Computed values

lanthanum scandium indium oxide LaScIn2O6 (space group R-3), +1.6% strain along [11-20], no Poisson relaxation by GGA-PBEsol -> low-frequency dielectric constant 17.2
SnAl4SiS2 (space group I-4) by GGA-PBEsol (remark: doubtful) -> low-frequency dielectric constant 15.3
NaC2S2 (space group C2/m) by r²SCAN -> low-frequency dielectric constant 7.7
TiHfN2O (space group I4mm), under biaxial strain of -1.6% in the (110) plane by BLYP+U -> low-frequency dielectric constant 22.7
NH4At (space group Imm2) by N12 -> low-frequency dielectric constant 10.9
lithium cadmium phosphide LiCdP (space group R-3m) by GGA-PBEsol (remark: doubtful) -> low-frequency dielectric constant 17.6
LiBSe2 (space group I-42d), pressure: 3 GPa by r²SCAN+D3(BJ) -> low-frequency dielectric constant 7.6
BiYK2SeS3 (space group Pm) by GGA-PBEsol -> low-frequency dielectric constant 19.6
zirconium titanium oxide Zr3TiO8 (space group P-43m), under biaxial strain of -1.6% in the (001) plane by r²SCAN -> low-frequency dielectric constant 28.9
HfCs2Cl4Br2 (space group I4/mmm) by r²SCAN+D3(BJ)-ATM -> low-frequency dielectric constant 5.9
bronze-phase TiO2 by GGA-PBEsol -> low-frequency dielectric constant 31.7 [observed: TiO2 (rutile, P42/mnm): static permittivity = 100 (ceramic)]
CaSn2O5 (space group C2/c) by GGA-PBEsol -> low-frequency dielectric constant 17.3
barium strontium oxide Ba2SrO3 (space group P-3m1) by GGA-PBEsol -> low-frequency dielectric constant 48.8
LuOF (space group P2_1/c) by r²SCAN -> low-frequency dielectric constant 9.8
HgLi2GeS2Te2 (space group C2) by GGA-PBEsol (remark: doubtful) -> low-frequency dielectric constant 12.8
SnSr2O2SeS (space group Cm), +1% biaxial strain in (100), no Poisson relaxation by GGA-PBEsol -> low-frequency dielectric constant 19.2
Ba5AsP7 (space group Cm) by r²SCAN (remark: doubtful) -> low-frequency dielectric constant 24.9
KBe2BO3F2 (space group R32), -2.25% biaxial strain in the (10-10) plane, other dimensions held by r²SCAN -> low-frequency dielectric constant 4.9
silver uranium oxide Ag2UO4 (space group I4/mmm) by r²SCAN+D3(BJ) -> low-frequency dielectric constant 26.7
CaKI2Br (space group P1), under biaxial strain of +3% in the (001) plane by r²SCAN -> low-frequency dielectric constant 6.1
silver cadmium iridium hydride AgCdIrH6 (space group F-43m) by GGA-PBEsol -> low-frequency dielectric constant 33.4
Ba2ZrTiO6 (space group Fm-3m) by r²SCAN (remark: doubtful: two programs disagree under PBEsol) -> low-frequency dielectric constant 125.9
SnCaSi2O7 (space group C2) by GGA-PBEsol -> low-frequency dielectric constant 9.7
MgBaPH (space group P6_3mc) by GGA-PBEsol -> low-frequency dielectric constant 12.9
CsHSe (space group P21/m) by GGA-PBEsol -> low-frequency dielectric constant 6.7
potassium yttrium indium oxide K2YInO4 (space group P2/m) by r²SCAN -> low-frequency dielectric constant 11.8
Al4CO4 (space group Cmc2_1), under biaxial strain of +0.5% in the (001) plane by r²SCAN+D3(BJ)-ATM -> low-frequency dielectric constant 5.9
indium aluminum phosphide InAlP2 (space group R3m), under biaxial strain of +2% in the (11-20) plane by r²SCAN -> low-frequency dielectric constant 11.2
Al2ZnO4 spinel (space group Fd-3m), under biaxial strain of -2% in the (110) plane by r²SCAN+D3(BJ)-ATM -> low-frequency dielectric constant 8.1 [observed: unstrained Al2ZnO4 (Fd-3m): static permittivity = 8.5 (microwave dielectric measurement)]
magnesium zinc telluride Mg2Zn3Te5 (space group I-4m2), +1.5% strain along [110], no Poisson relaxation by GGA-PBEsol -> low-frequency dielectric constant 10.2
Na6H4IBr (space group C2/m) by GGA-PBEsol -> low-frequency dielectric constant 13.0
magnesium cadmium selenide MgCdSe2 (space group P-4m2) by GGA-PBEsol -> low-frequency dielectric constant 8.9